Computed values

formula, space group, system, theory, remark, result, measured
SrMgAl4, F-43m, -, HSE06, -, enthalpy of formation -0.09 eV/atom, -
PbGeSi4N8, "Pm, no. 6", -, GFN1-xTB (tight binding), -, θ_D from the mean sound velocity 504.0 K, -
TaBaNO2, "Imma, no. 74", -, mBJ, -, calculated lowest direct band-gap energy E_dir 1.438 eV, -
BiScBa2N6, "P4/mmm, no. 123", +0.8% uniaxial strain along [110], r2SCAN, -, avg. transverse strain ε_T -0.331 %, -
CuAuSO, "R3m, no. 160", -, r2SCAN, without LO-TO splitting, highest optical phonon frequency at Γ 618 cm^-1, -
C2As2F12N2Te4, "P21/c, no. 14", -, HSE06+D3(BJ), -, calculated lowest direct band-gap energy E_dir 2.160 eV, -
Ge9C, "I-4, no. 82", -, OFR2, -, calculated lowest direct band-gap energy E_dir 0.524 eV, -
NiLaO3, "R-3c, no. 167", -, HSE06, -, mean atomic volume 11.0 A^3/atom, volume 11.25 Å³/atom (diffraction)
AlCu5Co2, "R-3m, no. 166", +1.5% uniaxial strain along [0001], MACE-MPA-0 (machine-learned potential), -, E_strain 1.689 meV atom⁻¹; uniaxial stress σ (positive in tension) 2.953 GPa, -
GaIn3TeS3, "Pm, no. 6", +1% biaxial strain in the (001) plane, r2SCANh, -, calculated lowest direct band-gap energy E_dir 2.167 eV, -
TiSi3NbC5, "P3m1, no. 156", +0.5% uniaxial strain along [0001], CHGNet 0.3.0 (machine-learned potential), -, E_strain 0.142 meV atom⁻¹; uniaxial stress σ (positive in tension) 0.622 GPa, -
Nb3P2, "P4/mbm, no. 127", -, OFR2, -, density of electronic states g(E) within roughly 0.2 eV on either side of the Fermi level 0.662 states/eV per atom, -